DFT results

## Cd2STe in P3m1, (11-20) surface, 6.5 Å film
hybrid DFT (HSE06) results
electron affinity: 3.49 eV

## wurtzite LiCl(10$\bar{1}$0), t$_{film}$ = 13.6 Å
PBE+D3(BJ) results
electron affinity: 1.92 eV

## 1T-SnSe$_{2}$, two-dimensional crystal, 2-layer slab
r²SCAN+rVV10 results
electron affinity: 5.34 eV
measured: SnSe2 (P-3m1): electron affinity 5.18 eV (n-type)

## CdCl2, sheet
DFT (r2SCAN) results
electron affinity: 3.73 eV

## In2S2Se in C2, (100) surface, 14.8 Å film
r²SCAN+D3(BJ) results
electron affinity: 5.34 eV

## ordered HgSe$_{0.8}$Te$_{0.2}$(100) in #119, t$_{film}$ = 4.4 Å
DFT-PBEsol results
electron affinity: 4.18 eV

## W2Mo3S3Se7 in Cm, sheet, 1 layer
r²SCANh results
remark: doubtful
electron affinity: 3.81 eV

## ordered HfS$_{1.5}$Se$_{0.5}$ in #8, two-dimensional crystal, 2-layer slab
rVV10 results
electron affinity: 5.23 eV

## indium bromide InBr$_{3}$ in #12, two-dimensional crystal, 1-layer
LAK results
electron affinity: 3.83 eV

## gallium aluminum nitride Ga$_{2}$AlN$_{3}$ in #156, (11$\bar{2}$0) face, t$_{film}$ = 9.5 Å
DFT-PBEsol results
electron affinity: 3.88 eV

## 3C-AlN(110), t$_{film}$ = 4.6 Å
DFT-PBEsol results
electron affinity: 3.60 eV
measured: AlN (wurtzite, P63mc): electron affinity 1.9 eV (298 K)

## zinc telluride ZnTe in #181, (10$\bar{1}$0) face, t$_{film}$ = 13.5 Å
PBE+D3(BJ) results
electron affinity: 4.06 eV
measured: ZnTe (F-43m): electron affinity 3.53 eV

## Ca$_{2}$NCl(11$\bar{2}$0) in #166, t$_{film}$ = 10.9 Å
r²SCAN+D3(BJ)-ATM results
electron affinity: 1.37 eV

## wurtzite ZnSe(10$\bar{1}$0) in #186, t$_{film}$ = 14.0 Å
DFT (LDA) results
electron affinity: 4.42 eV
measured: ZnSe (F-43m): electron affinity 4.09 eV (300 K)

## Ge2SeTe in P21/m, sheet, 2 layers
DFT-PBEsol results
electron affinity: 3.54 eV

## SiP in #12, two-dimensional crystal, 3-layer slab
HSE06@PBE results
electron affinity: 3.75 eV